{"compound": "NaScW2O8", "space_group": "I-4, no. 82", "method": "PET-OMAD-S (machine-learned potential)", "lowest optical phonon at the zone centre (negative if imaginary) [cm⁻¹]": 72.70}
{"compound": "TiAl2", "space_group": "Cmmm", "system": "-3% biaxial strain in the (100) plane", "method": "AM05", "volume [Å³/atom]": 15, "measured": "unstrained TiAl2 (Cmmm): volume = 16.09 Å³/atom (diffraction)"}
{"compound": "Pb4S2SeTe", "space_group": "I-4m2, no. 119", "system": "at p = 1 GPa", "method": "hybrid DFT (HSE06)", "theoretical smallest direct gap [eV]": 0.477}
{"compound": "silver zinc phosphate", "space_group": "I-4, no. 82", "system": "(001) biaxial strain, ε = -1.6%", "method": "DFT (PBEsol)", "theoretical band gap [eV]": 1.8}